1. monoclinic SnCuInAg (Pm, monoclinic), -1% [001] uniaxial strain: GGA-PBEsol electronic DOS in a window of about ±0.2 eV centered on the Fermi energy 0.347 states/eV per atom, strain energy 0.373 meV atom⁻¹, uniaxial normal stress (compression negative) -0.465 GPa
2. orthorhombic SnIn3Cu2Au2 (Pmm2, orthorhombic), (010) in-plane biaxial strain of +1%: GGA-PBE volume per atom 20 A^3/atom
3. tetragonal Pb2RbI5 (I4/mcm, tetragonal), (110) in-plane biaxial strain of +1.5%: GGA-PBEsol perpendicular strain ε⊥ along the (110) normal -0.593 %
4. rhombohedral Zn7S4Se3 (R3m, rhombohedral), 29% unlike-species pairs, R3m ordering: GGA-PBE enthalpy of formation -0.8 eV/atom
5. monoclinic AlIn2ScO6 (Cm, monoclinic), (010) in-plane biaxial strain of +2%: DFT-LDA volume per atom 12 A^3/atom
6. tetragonal FeSrNSe2 (P4/mmm, tetragonal): GGA-PBE volume per atom 19 A^3/atom
7. tetragonal ScCsF4 (I-4m2, tetragonal), cell parameters taken from CsGaF4: GGA-PBEsol bulk modulus K 24 GPa
8. In2Sb2Se3Te3 (Imm2), -1% uniaxial strain along [001]: GGA-PBEsol calculated band-gap energy 0.0 eV
9. monoclinic TiWV2O8 (Pm, monoclinic), cell parameters taken from Nb2WTiO8: TPSS net magnetization 0.3 μ_B/atom
10. orthorhombic GeF2 (Pnma, orthorhombic): DFT-LDA volume per atom 14 A^3/atom [experiment: GeF2 (P212121): volume = 16.73 Å³/atom (diffraction)]
11. B2 AuMn, +3% biaxial strain in (111), no Poisson relaxation: AM05 net magnetization 0.0 μ_B/atom
12. HfO2 (P42/nmc): GGA-PBE (remark: doubtful) arithmetic mean of the Voigt and Reuss shear moduli 48.22 GPa, E_VRH 132.8 GPa, Poisson's ratio from the Hill-averaged bulk and shear moduli 0.377 [experiment: HfO2 (P21/c): shear modulus = 109.2 GPa (powder, sonic resonance at room temperature); HfO2 (monoclinic, P21/c): Young's modulus = 240 GPa (298 K); HfO2 (phase not stated): Poisson's ratio = 0.25 (bulk value)]
13. orthorhombic ordered PbS0.5Se0.5 (Pmm2, orthorhombic), -0.5% [010] uniaxial strain: GGA-PBE a-axis lattice constant 4.325 Å, unit-cell parameter b 6.083 Å, c-axis lattice parameter 4.359 Å, mass density 7.608 g cm⁻³, average nearest-neighbor distance ⟨dNN⟩ 2.981 Å, minimum distance from S to its nearest neighbors 2.924 Å
14. rhombohedral InSnAg4 (R3, rhombohedral), pressurized to 8 GPa: r2SCAN+D3(BJ) electronic DOS in a window of about ±0.2 eV centered on the Fermi energy 0.249 states/eV per atom
15. monoclinic NbTaCN (Pm, monoclinic): GGA-PBEsol electronic DOS in a window of about ±0.2 eV centered on the Fermi energy 0.592 states/eV per atom
16. rhombohedral PtNa2O6 (R-3, rhombohedral), pressurized to 1.5 GPa: GGA-PBE (remark: doubtful) effective mass of electrons 1.06 m₀
17. trigonal Co2CdO3 (P3m1, trigonal): GGA-PBE (remark: not the ground state) enthalpy of formation -0.7 eV/atom
18. h-ScN: DFT-LDA bulk modulus K 182 GPa [experiment: ScN (Fm-3m): bulk modulus = 221 GPa (powder, synchrotron XRD in a diamond anvil cell to 53.9 GPa)]
19. monoclinic Sn4Ni3 (C2/m, monoclinic), -1% [010] uniaxial strain: DFT-LDA electronic DOS in a window of about ±0.2 eV centered on the Fermi energy 0.443 states/eV per atom
20. tetragonal HfAl2SrO6 (I-42m, tetragonal): MACE-MPA-0+D3(BJ) (machine-learned potential) lowest ω_opt(Γ) (< 0 if imaginary) -221.4 cm-1
21. orthorhombic SnPbO3 (Amm2, orthorhombic), (010) in-plane biaxial strain of +0.75%: DFT-LDA volume per atom 13 A^3/atom [experiment: unstrained SnPbO3 (Fd-3m): volume = 15.39 Å³/atom (diffraction)]
22. La2TiO5 (Pnma), -3% uniaxial strain along [100]: r2SCAN0 calculated band-gap energy 6.2 eV
23. orthorhombic NbVO4 (Cmmm, orthorhombic), (001) in-plane biaxial strain of +2.4%: GGA-PBEsol volume per atom 11 A^3/atom
24. tetragonal Pb3IrLa (I4mm, tetragonal): PET-MAD-S 1.6 (machine-learned potential) lowest ω_opt(Γ) (< 0 if imaginary) 39.78 cm-1
25. tetragonal ZnMg2N2 (I4/mmm, tetragonal): GGA-PBEsol volume per atom 12 A^3/atom
26. monoclinic NiPdPt2Si4 (Pm, monoclinic), (100) in-plane biaxial strain of +1%: GGA-PBEsol a-axis lattice constant 5.392 Å, unit-cell parameter b 3.559 Å, c-axis lattice parameter 5.930 Å, mass density 9.742 g cm⁻³, average nearest-neighbor distance ⟨dNN⟩ 2.378 Å, minimum distance from Si to its nearest neighbors 2.347 Å
27. orthorhombic ordered Hf0.25Zr0.75Si2 (Amm2, orthorhombic): r2SCAN meta-GGA volume per atom 17 A^3/atom
28. monoclinic Cu3Ni2 (C2/m, monoclinic): DFT-LDA (remark: doubtful) electronic DOS in a window of about ±0.2 eV centered on the Fermi energy 0.770 states/eV per atom
29. B20 CrSi, (001) in-plane biaxial strain of +2%: PET-OMAD-S (machine-learned potential) volume per atom 12 A^3/atom [experiment: unstrained CrSi (P213): volume = 12.33 Å³/atom (diffraction)]
30. WSSe (P3m1), +1.6% biaxial strain in the (0001) plane: rev-vdW-DF2 effective mass of electrons 0.42 m₀
31. hexagonal GaAuHf (P-6m2, hexagonal), (0001) in-plane biaxial strain of +3%: GGA-PBE a-axis lattice constant 4.615 Å, c-axis lattice parameter 6.161 Å, mass density 13.01 g cm⁻³, average nearest-neighbor distance ⟨dNN⟩ 2.794 Å, minimum distance from Ga to its nearest neighbors 2.667 Å, longest Ga bond length in the first coordination shell 2.667 Å
32. orthorhombic Hg2CdTe3 (Imm2, orthorhombic): GGA-PBEsol longest Te bond length in the first coordination shell 2.823 Å